Task: estimate the r2SCAN meta-GGA result for LaAg2Al2 [I4/mmm] ((110)-plane biaxial strain: -0.75%).
Answer: calculated E_gap 0.00 eV

Q: What does PBEsol+SOC give for TiCoS2 [P-31m]?
A: The net spin moment is 0.57 Bohr magnetons per atom.

Q: What does r2SCAN meta-GGA give for Nb [Fddd]?
A: The D_calc is 8.429 g/cm^3, the average nearest-neighbour interatomic distance is 2.748 Å, the lattice constant a is 2.748 Å, the unit-cell edge length b is 5.396 Å, the unit-cell parameter c is 9.876 Å and the minimum Nb–neighbor distance d_min is 2.748 Å.
Experiment gives Nb (bc cubic, Im-3m) a density of 8.57 g/cm³ (293 K).

Q: What does PBEsol+D3(BJ) give for MgCd3Zn3Se7 [R3m] (remark: doubtful: it includes the strain energy of another functional's geometry)?
A: The ΔEf is -0.53 eV/atom.

Q: What does DFT-LDA give for silver niobate [P4mm]?
A: The mean atomic volume is 12.0 Å^3/atom.
As measured, AgNbO3 (Pbcm) has a volume of 12.15 Å³/atom (292 K, diffraction).

Q: What does HSE06 hybrid DFT give for WNbC2 [P31m]?
A: The calculated E_gap is 0.00 eV.

Task: estimate the r²SCAN+D3(BJ) result for GaAlO3 [R3m] (P = 0.5 GPa) (remark: doubtful: it relaxed to a cell whose proportions differ from the given one's by over 8%).
Answer: calculated E_gap 3.47 eV
Experiment gives GaAlO3 (alloy, R-3c) a band gap of 6.45 eV (film, XPS energy-loss onset).

Q: What does r2SCAN meta-GGA give for wolframite-type magnesium tungstate (ε_biax = +1.6% in the (001) plane, all other strains zero)?
A: The E_strained − E_unstrained is 5.477 meV/atom and the half-trace of the in-plane stress tensor (compression negative) is 4.789 GPa.

Q: What does HSE06 hybrid DFT give for BeZn4S2Se3 [R3m] (remark: without LO-TO splitting)?
A: The top zone-centre optical mode is 554 cm⁻¹.

Task: estimate the HSE06 hybrid DFT result for Pb7Se6Te [R3m].
Answer: calculated E_gap 1.18 eV

Q: What does r2SCAN meta-GGA give for La2Ag2ZnHgGa4 [C222]?
A: The average DOS within approximately ±0.4 eV of the Fermi level is 0.381 states/eV per atom, the highest Γ-point phonon frequency of the simulation cell is 230.3 cm⁻¹ and the enthalpy of mixing ΔH_mix from the I-4m2 end members LaAgZnGa2 and LaAgHgGa2 is -2.633 meV/atom.

Task: estimate the HSE06 hybrid DFT result for NbRhNi [I4mm] (on the lattice of NbRhAu).
Answer: average DOS within approximately ±0.2 eV of the Fermi level 0.390 states/eV per atom and mean Fermi speed 4.233 10⁵ m/s

Task: estimate the GGA-PBEsol result for Pb3Cd2S2Se3 [R3m] (remark: doubtful).
Answer: static εr 73.0

Q: What does DFT-LDA give for beta-CoGa (P = 6 GPa)?
A: The mean atomic volume is 11.0 Å^3/atom.
In experiments on CoGa (Pm-3m) at ambient pressure, the volume is 11.92 Å³/atom (diffraction).

Q: What does SevenNet-0 (machine-learned potential) give for HfSc3Ir2 [Fmm2]?
A: The lowest zone-centre optic mode frequency (negative when imaginary) is 56.42 cm⁻¹.

Q: What does r2SCAN meta-GGA give for Cd5SSeTe3 [R3m] (+0.8% strain applied along the [0001] axis)?
A: The calculated E_gap is 0.55 eV.

Task: estimate the PET-OMat-S (machine-learned potential) result for Ru3RhAl4 [Cmmm] (remark: without LO-TO splitting).
Answer: top zone-centre optical mode 341 cm⁻¹

Q: What does DSH give for Ba2SrTi3O9 [P3m1]?
A: The calculated minimum direct band gap is 4.957 eV.

Q: What does GGA-PBEsol give for BAl3AsSb3 [R3m] (remark: without LO-TO splitting)?
A: The top zone-centre optical mode is 544 cm⁻¹.

Q: What does HSE06 hybrid DFT give for PdSn [Cmcm]?
A: The mean atomic volume is 18.8 Å^3/atom.
As measured, PdSn (Pnma) has a volume of 18.74 Å³/atom (diffraction).

Task: estimate the r²SCAN+D3(BJ) result for As2Se3 [P-3m1].
Answer: mean atomic volume 23.3 Å^3/atom
Experimentally, As2Se3 (P21/c) has a volume of 25.62 Å³/atom (diffraction).

Task: estimate the DSH result for Sr2CuInO3S [P4/nmm] ((001)-plane biaxial strain: -0.8%).
Answer: calculated minimum direct band gap 3.049 eV
Measurements on unstrained Sr2CuInO3S (P4/nmm) find a band gap of 2.29 eV (powder, diffuse reflectance).

Task: estimate the GGA-PBEsol result for Zr2Au4ZnAl [P-3m1].
Answer: ΔEf -0.55 eV/atom

Q: What does GGA-PBEsol give for Zr2Ru3PtSi3 [Amm2]?
A: The lowest zone-centre optic mode frequency (negative when imaginary) is 83.09 cm⁻¹.

Q: What does DFT-LDA give for In2Bi2Se5 [P-3m1]?
A: The mean atomic volume is 25.5 Å^3/atom.

Task: estimate the B3LYP+SOC result for ZnGa2SiP4 [I-42m].
Answer: lowest zone-centre optic mode frequency (negative when imaginary) 112.5 cm⁻¹

Q: What does GGA-PBEsol give for HfPb2GeO8 [Cmm2]?
A: The Debye characteristic temperature from elastic data is 420.9 K.

Task: estimate the optPBE-vdW result for Ge2SiC [Pmm2] (+3% biaxial strain in the (001) plane).
Answer: average DOS within approximately ±0.2 eV of the Fermi level 0.226 states/eV per atom and mean Fermi speed 8.275 10⁵ m/s

Task: estimate the GGA-PBEsol result for RbK2AgO2 [I4/mmm].
Answer: mh* (harmonic average over directions) 2.200 m0, Voigt–Reuss–Hill shear modulus 11.89 GPa, Hill-averaged Young's modulus 31.78 GPa, elastic tensor component C11 57.55 GPa and elastic tensor component C12 11.70 GPa

Task: estimate the HSE06 hybrid DFT result for RbLiGa2S4 [I-4].
Answer: lattice constant a 6.491 Å, unit-cell parameter c 9.126 Å, D_calc 3.110 g/cm^3, average nearest-neighbour interatomic distance 2.441 Å and longest Ga bond length in the first coordination shell 2.317 Å

Task: estimate the GGA-PBEsol result for Tb2Mn3CoSi4 [C222].
Answer: ΔEf -0.69 eV/atom

Task: estimate the PET-MAD-S 1.6 (machine-learned potential) result for TaCu5 [P-62m].
Answer: Voigt–Reuss–Hill shear modulus 64.88 GPa, Hill-averaged Young's modulus 171.0 GPa, elastic tensor component C11 282.2 GPa, elastic tensor component C12 142.6 GPa, elastic tensor component C13 76.40 GPa and elastic tensor component C33 263.5 GPa